With DFT (PBEsol), we obtain for a sheet of MgSnSi2O6 (remark: doubtful) an ionization energy of 4.86 eV. Calculations on a neutral C-on-N antisite defect (CN) in NiCsC2N2Br (#139) (28-atom cell, chemical potentials of the pure elements) with BEEF-vdW yield a formation enthalpy of 3.14 eV. Calculations on a (0001)-oriented surface of trigonal Te (d_slab = 11.9 Å) with HSEsol yield a calculated smallest direct gap of 0.750 eV. When bulk Te (hexagonal, P3121) is measured, the band gap is 0.33 eV. Calculations on a neutral Mo vacancy in Nb2MoCN2 (P3m1) (24-atom cell, from the pure elements) with optB88-vdW (remark: doubtful: it includes the strain energy of another functional's geometry) yield a formation enthalpy of 5.11 eV. With DFT (r2SCAN), we obtain for a neutral Sr-on-Zn antisite defect (SrZn) in SrPtZn intermetallic (#129) (24 atoms/cell) an average outward movement of the atoms coordinating the defect site of 0.225 Å and a max. displacement of host atoms of 0.226 Å. With DFT (r2SCAN), we obtain for P on the S site (PS) (2-fold site) in PdGeS2Se (#12) (1 in every 12 substituted) (remark: doubtful: it includes the strain energy of another functional's geometry) an energy of substitution of 1.62 eV. With MS0, we obtain for a (0 1 0)-oriented surface of tantalum titanium carbide Ta2Ti3C5 (#71) (d_slab = 8.7 Å) a density of states within about 0.2 eV of the Fermi energy of 0.218 states/eV per atom. With PET-MAD-S 1.6 (machine-learned potential), we obtain for Ba on the Sr site (BaSr) in Sr2CaAl9 intermetallic (#166) (1 in every 8 substituted) an energy of substitution of 0.26 eV. Calculations on the (100) surface of Sc3SnO (P4/mbm) (6.2 Å film) with SevenNet-l3i5 (machine-learned potential) (remark: doubtful) yield a surface energy σ of 1.24 J/m². With DFT (PBEsol), we obtain for Ti3MoCo2 intermetallic (#123) an E_form of -0.32 eV atom⁻¹. Calculations on a (1 0 0)-oriented surface of strontium iridium nickel antimonide SrIrNiSb2 (#129) (d_slab = 9.1 Å) with DFT (r2SCAN) yield an average nearest-neighbor distance of 2.640 Å, a vertical distance between the film's topmost and bottommost nuclei of 7.433 Å and a minimum distance between any two atoms of 2.454 Å. Calculations on W on the Ti site (WTi) (next to 2 Au, 6 Ga and 4 Ti) in Ti6AuGa5 intermetallic (#71) (1 in every 18 substituted) with hybrid DFT (HSE06) yield a density of states within about 0.4 eV of the Fermi energy of 0.517 states/eV per atom. Calculations on a (0 1 0)-oriented surface of indium gallium telluride InGaTe3 (#14) (d_slab = 8.1 Å) with MS1 yield a calculated band gap of 1.29 eV. With GAM, we obtain for Sn substituting for P in KZnP (P63/mmc) (1 in 8) (remark: doubtful: the moment doesn't fit the electron count, so bands are partly filled on this k-mesh) a net magnetic moment of the simulation cell (spin only) of 0.556 Bohr magnetons and a largest atomic spin magnetic moment of 0.132 Bohr magnetons. Calculations on a (10-10)-oriented surface of ScPd2Ga intermetallic (#194) (d_slab = 11.1 Å) with r²SCAN+SOC yield a density of states within about 0.2 eV of the Fermi energy of 0.626 states/eV per atom. With hybrid DFT (HSE06), we obtain for a neutral Al-on-Ga antisite (site 1 of 2) in In3Ga2Al3N8 (Cmm2) (32-atom cell, from the pure elements) (remark: doubtful: it includes the strain energy of another functional's geometry) a formation enthalpy of -1.76 eV. With PET-MAD-S 1.6 (machine-learned potential), we obtain for a (0 0 1)-oriented surface of CuAuSeS3 (#11) (d_slab = 22.9 Å) a surface energy σ of 0.21 J/m². With vdW-DF2, we obtain for Ga3In2N3As2 (#8) (remark: doubtful: it includes the strain energy of another functional's geometry) an E_form of 0.08 eV atom⁻¹. Calculations on a (001) thin film of strontium gold germanide Sr3Au2Ge2 (thickness: approx. 14 Å, indexing: ordered cell) with rev-vdW-DF2 yield a density of states within about 0.2 eV of the Fermi energy of 0.850 states/eV per atom. With PET-OMAD-S (machine-learned potential), we obtain for Rh2In9 intermetallic (#14) an incompressibility of 75 GPa. Calculations on a neutral missing Ga atom (VGa) (next to 2 P and 2 Sb) in Al4Ga3P3Sb4 (#8) (42-atom cell, chemical potentials of the pure elements) with DFT (r2SCAN) (remark: doubtful: it includes the strain energy of another functional's geometry) yield a formation enthalpy of 2.73 eV. Calculations on CrGdO4 zircon with PBEsol+SOC yield a net magnetization of 1.33 μB per atom. In experiments on it, the saturation moment per atom is 1.312 μB (powder, 4 K, SQUID magnetometry at 9 T). With hybrid DFT (HSE06), we obtain for a (1 0 0)-oriented surface of Ag2GeTe3 (#44) (d_slab = 8.9 Å) a calculated smallest direct gap of 1.043 eV. Calculations on Ni on the Pt site (NiPt) in Ir2Pt intermetallic (#63) (1 in every 12 substituted) with DFT (PBEsol) yield an energy of substitution of -0.10 eV.